monoclinic MgZn$_{3}$S$_{2}$Te$_{2}$ (C2)
functional: HISS
calculated band gap: 3.1 eV

tetragonal AgTlGeSe$_{4}$ (I-4)
functional: HLE17
calculated band gap: 0.7 eV

tetragonal RbKH$_{2}$Cl$_{4}$ (I422)
functional: r²SCAN-L
calculated band gap: 6.0 eV

rhombohedral SrPbSn$_{2}$O$_{6}$ (R3), +1.6% [0001] uniaxial strain
functional: HSE06
calculated band gap: 3.7 eV

orthorhombic AuC$_{2}$N$_{3}$ (Cmcm)
functional: evGW@r²SCAN
calculated band gap: 4.7 eV

trigonal BaCa$_{2}$Br$_{6}$ (P-31m), uniaxial strain ∥ [0001]: +2.4%, transverse dimensions constant
functional: DD-RSH-CAM
calculated band gap: 7.6 eV

rhombohedral NaPt$_{2}$Se$_{3}$ (R-3m)
functional: HSE06
calculated band gap: 1.3 eV

RbSeO4 (P-1), on the lattice of KSeO4
functional: r²SCAN
calculated band gap: 4.3 eV

Y2ScRh3Ni3In3 (Imm2)
functional: r²SCAN
calculated band gap: 0.0 eV

monoclinic Sc$_{2}$PdPtZn (Cm)
functional: AM05
calculated band gap: 0.0 eV

hexagonal BaGeSb (P-6m2), cell parameters taken from BaGeAs
functional: HSE06
calculated band gap: 0.0 eV

AlF3 (Pm-3m)
functional: evGW0@r²SCAN
calculated band gap: 13.1 eV
experiment: AlF3 (R-3c): band gap = 11.0 eV (approximate value)

monoclinic CdInGaSe$_{2}$Te$_{2}$ (C2), 1 GPa
functional: PBEsol
calculated band gap: 0.9 eV

rhombohedral MoSeTe (R3m), -1.5% (0001) biaxial strain
functional: HSE06
calculated band gap: 1.2 eV

triclinic SrLaZnNbO$_{6}$ (P1), cell parameters taken from BaLaZnNbO$_{6}$
functional: HSE06
calculated band gap: 5.0 eV

cubic NaBaBiWO$_{6}$ (F-43m)
functional: HSE06
calculated band gap: 2.9 eV

tetragonal MgNb$_{2}$Ni$_{3}$ (P4/mmm), +1.6% (001) biaxial strain
functional: HSE06
calculated band gap: 0.0 eV

ZnPd2Cu (Fm-3m), on the lattice of MgPd2Cu
functional: LDA
calculated band gap: 0.0 eV

MgRb2SiTe4 (I-42m)
functional: BLYP
calculated band gap: 1.5 eV

ZrZnAg2 (I-4m2)
functional: LDA
calculated band gap: 0.0 eV

cubic Cs$_{3}$TaS$_{4}$ (I-43m)
functional: LDA
calculated band gap: 2.6 eV

tetragonal ScRhAu$_{2}$ (P4/mmm), +3% [110] uniaxial strain
functional: HSE06
calculated band gap: 0.0 eV

trigonal SrRu$_{2}$O$_{6}$ (P-31m), -3% (0001) biaxial strain
functional: PBE0
remark: doubtful
calculated band gap: 0.9 eV
experiment: unstrained SrRu2O6 (P-31m): band gap = 0.4 eV (single crystal, 10 K, Ru L3 RIXS)

tetragonal Pd$_{2}$Au$_{2}$Sn (I4/mmm)
functional: HSE06
calculated band gap: 0.0 eV

BaCaAu2Ag2 (P-3m1), at 4 GPa
functional: HSE06
calculated band gap: 0.0 eV

Ba2CrO6Te (Fm-3m)
functional: LDA
calculated band gap: 0.0 eV

orthorhombic BeZn$_{3}$SeS$_{3}$ (Pmm2)
functional: DD-r²SCANH
calculated band gap: 4.2 eV

AgAuAl2Se4 (I-4)
functional: r²SCAN
calculated band gap: 1.1 eV

tetragonal Fr$_{2}$MoOI$_{5}$ (I4mm)
functional: r²SCANh
remark: not the ground state
calculated band gap: 1.7 eV

rhombohedral Cu$_{3}$VS$_{3}$Se (R3m), uniaxial strain ∥ [11-20]: +1.5%, transverse dimensions constant
functional: B3LYP
calculated band gap: 2.2 eV

Cd2HgSeTe2 (C2)
functional: PBEsol+D3(BJ)
calculated band gap: 0.4 eV

trigonal CaMg$_{5}$Sb$_{4}$ (P-3m1), cell parameters taken from CaMg$_{5}$As$_{4}$
functional: HSEsol
calculated band gap: 0.7 eV